Formula, Space group, Case, experimental value, Theory, Remark, ω_max(Γ) [1/cm]
NbW, Pm-3m, -, -, PBEsol, without LO-TO splitting, 235
hcp magnesium metal, -, +1.5% biaxial strain in the (10-10) plane, "unstrained Mg (hcp, P63/mmc): highest zone-centre phonon 7.23 THz (290 K, Γ3+ mode, from force-constant fit to measured phonon data)", PBE, without LO-TO splitting, 211
TaSiC2, R-3m, -, -, PBEsol, without LO-TO splitting, 745
SnAuAg, I4/mmm, -, -, PBE, without LO-TO splitting, 136
hexagonal close-packed elemental silver, -, at 4.5 GPa, -, PBE+rVV10L, without LO-TO splitting, 182
SnCu3, Pm-3m, -, -, PBEsol, without LO-TO splitting, 205
antifluorite Rb2S, Fm-3m, at 2 GPa, -, PBEsol, without LO-TO splitting, 174
AlB2-type TaB2, P6/mmm, -, -, PET-OMAD-S (machine-learned potential), without LO-TO splitting, 777
Heusler PbPd2Lu, Fm-3m, -, -, PET-OMAD-S (machine-learned potential), without LO-TO splitting, 111
PbZn2, Fm-3m, -, -, LDA, without LO-TO splitting, 125
Al2GaNAs2, I-4m2, -, -, PET-OMAD-S (machine-learned potential), without LO-TO splitting, 459
InBNAs, R3m, -, -, PET-OMat-S (machine-learned potential), without LO-TO splitting, 812
CsCl-type GaRu, -, -, -, LDA, without LO-TO splitting, 227
ordered AlSb0.5P0.5, R-3m, -, -, PBEsol, without LO-TO splitting, 309
MgIn2S4, Fd-3m, -, -, PBEsol, without LO-TO splitting, 346
half-Heusler NiScSb, -, +0.75% biaxial strain in the (001) plane, -, PBEsol, without LO-TO splitting, 248
antifluorite sodium telluride, -, -, -, PBEsol, without LO-TO splitting, 160
zincblende Si0.5Ge0.5, -, -1.6% biaxial strain in the (001) plane, "Si0.5Ge0.5 (diamond-type random alloy, Fd-3m): highest zone-centre phonon 490 cm⁻¹ (film, 300 K, Raman scattering)", GFN1-xTB (tight binding), without LO-TO splitting, 344
AlB2-type magnesium diboride, P6/mmm, -, -, PBEsol, without LO-TO splitting, 694
AlB2-type zirconium diboride, -, -1.6% biaxial strain in the (11-20) plane, -, PBEsol, without LO-TO splitting, 831
gamma-molybdenum monocarbide, -, at 5 GPa, -, PBE, without LO-TO splitting, 605
L12 Co3Ta, -, -, -, PET-OMAD-S (machine-learned potential), without LO-TO splitting, 262
diamond (carbon), -, +1.6% uniaxial strain along [001], "unstrained C (diamond, Fd-3m): highest zone-centre phonon 1332 cm⁻¹ (single crystal, Raman)", GFN1-xTB (tight binding), without LO-TO splitting, 1308
AgAl, P4/nmm, -, -, PBEsol, without LO-TO splitting, 278
2H-tin(IV) sulfide, P-3m1, at 4.5 GPa, "SnS2 (P-3m1) at ambient pressure: highest zone-centre phonon 339 cm⁻¹ (single crystal, room-temperature far-infrared reflectivity)", PET-OMat-S+D3(BJ) (machine-learned potential), without LO-TO splitting, 339
TaZrSi2, P4/mmm, -, -, PBEsol, without LO-TO splitting, 412
In2CuCo, Fm-3m, -, -, PET-OMat-S (machine-learned potential), without LO-TO splitting, 160
GaScN2, P3m1, -, -, PBEsol, without LO-TO splitting, 618
Mg3Sb2, P-3m1, +2% uniaxial strain along [11-20], -, PBEsol, without LO-TO splitting, 243
TaVC2, P-6m2, -, -, PBEsol, without LO-TO splitting, 798
AlB2-type TiB2, P6/mmm, at 2.5 GPa, -, PBEsol, without LO-TO splitting, 914
chalcopyrite cadmium germanium phosphide, -, -, -, PET-OMAD-S (machine-learned potential), without LO-TO splitting, 373